## PtN2 in Pa-3
r2SCAN+D3(BJ)+SOC results
calculated band gap: 1.73 eV

## CuAu-ordered copper indium disulfide in P-4m2, +0.5% axial strain in the [110] direction
PBEsol results
calculated band gap: 0.00 eV
lab value: unstrained CuInS2 (chalcopyrite, I-42d): band gap 1.55 eV (single crystal, 4.2 K, photoluminescence)

## C14H10Br2 in P21/c, pressure: 1.5 GPa
DD-RSH-CAM results
calculated band gap: 5.90 eV

## brookite TiO2 in Pbca, +1.5% biaxial strain in the (001) plane
GFN1-xTB (tight binding) results
calculated band gap: 2.06 eV
lab value: unstrained TiO2 (brookite, Pbca): band gap 3.2 eV (approximate)

## Cu4ZnHgGe2S2Se6 in Cm, +1.5% equibiaxial strain in (001)
SCAN0 results
calculated band gap: 1.51 eV

## scheelite-type yttrium vanadate, -2.4% equibiaxial strain in (100)
RS-DDH results
calculated band gap: 4.70 eV
lab value: unstrained YVO4 (I41/amd): band gap 3.5 eV

## Ba2MnMoO6 in Fm-3m, at 10 GPa
PBEsol+DMFT results
calculated band gap: 1.29 eV

## Ge2SeTe in Cm, +1.5% equibiaxial strain in (001)
HSE06 results
calculated band gap: 0.66 eV

## MgCdZn4Te6 in P3m1
LDA results
calculated band gap: 1.05 eV

## Cd3ZnSSe3 in P3m1
PBE0-1/3 results
calculated band gap: 2.80 eV

## Ta5Nb4 in I4/mmm
LDA results
calculated band gap: 0.00 eV

## Ba2SnGeO6 in P4/mmm, -1.2% equibiaxial strain in (001)
rSCAN results
calculated band gap: 0.86 eV

## Sc6AlGaO2 in Fmmm, -1.5% uniaxial strain along [010], other dimensions held
PBEsol results
calculated band gap: 0.00 eV

## FePtSe4 in P21/c
r2SCAN results
remark: doubtful
calculated band gap: 0.00 eV

## V5Rh6Ni in Immm, -3% axial strain in the [100] direction
HSE06 results
calculated band gap: 0.00 eV

## C6H18SSi2 in C2/c, pressure: 6 GPa
r2SCAN+D3(BJ) results
calculated band gap: 5.21 eV

## TaPtSi in Pnma, +0.75% equibiaxial strain in (001)
r2SCAN results
calculated band gap: 0.00 eV

## La4FeCuCo2Ge8 in Cm, pressure: 5 GPa
HSE06 results
calculated band gap: 0.00 eV

## Mg3BN3 (magnesium boronitride) in P4/mmm, +1.5% equibiaxial strain in (100)
GW (G0W0 from r2SCAN) results
calculated band gap: 1.72 eV

## Ti2VS2Se4 in P3m1
HSE06+D3(BJ) results
calculated band gap: 0.00 eV

## chalcopyrite silver aluminum disulfide, shear strain of +3% between the [110] and [001] directions
GW (G0W0 from PBEsol) results
calculated band gap: 3.00 eV
lab value: unstrained AgAlS2 (I-42d): band gap 3.13 eV (single crystal, room-temperature gap)

## Mn4Ni5 in I4/mmm
HSE03 results
remark: not the ground state; doubtful
calculated band gap: 0.00 eV

## LuScNb2Si2 in Ima2
HSEsol results
calculated band gap: 0.00 eV

## Co5Al2In in Cmmm
PBEsol results
calculated band gap: 0.00 eV